r²SCAN predicts that the Ti3Te2O12(11-20) surface [No. 148] has an ionization energy of 5.84 eV.
r²SCAN gives the NbMo2Te5I(0 1 0) surface [No. 59] an ionization energy of 4.81 eV.
r²SCAN predicts that the ferric oxide(1 1 0) surface [No. 36] has an ionization energy of 6.64 eV. Measurements on Fe2O3 (hematite (alpha, corundum type), R-3c) find an ionisation energy of 6.6 eV (film, photoelectron spectroscopy).
r2SCAN+rVV10 gives the PtSbAs(0 0 1) surface [No. 61] an ionization energy of 5.18 eV.
r2SCAN+rVV10 gives the B5As3S3(0 1 0) surface [No. 9] an ionization energy of 5.45 eV.
r²SCAN predicts that the Al3SbO7(-2 4 1) surface [No. 2] has an ionization energy of 7.62 eV.
r²SCAN gives the (111) surface of Mg3N2 [Ia-3] an ionization energy of 3.51 eV.
r2SCAN+rVV10 gives the tin disulfide(1 1 0) surface [No. 72] an ionization energy of 6.80 eV. Experiment gives SnS2 (P-3m1) an ionisation energy of 6.44 eV (single crystal, 300 K, slight surface contamination, possible band bending, XPS).
r2SCAN+rVV10 gives the LiAl5Sb4Te2(0 0 1) surface [No. 5] an ionization energy of 4.43 eV.
r2SCAN+rVV10 gives the (100) surface of rock-salt SrS [Fm-3m] an ionization energy of 4.77 eV.
r²SCAN predicts that the Sr2GaNbO6(1 0 0) surface [No. 87] has an ionization energy of 6.36 eV.
r2SCAN+rVV10 gives the (010) surface of GaAl2Sb3 [Pmn21] an ionization energy of 5.04 eV.
r2SCAN+U gives the (100) surface of BeNiAl3BO8 [Pmc21] an ionization energy of 6.13 eV.
r2SCAN+rVV10 predicts that the AcNbO4(0 1 0) surface [No. 36] has an ionization energy of 6.56 eV.
r²SCAN gives the (10-1) surface of Li3SrCaPN4 [P21] an ionization energy of 2.02 eV.
r2SCAN+rVV10 gives the (041) surface of Cs2Rb2PdTe2Cl2 [Cmcm] an ionization energy of 3.17 eV.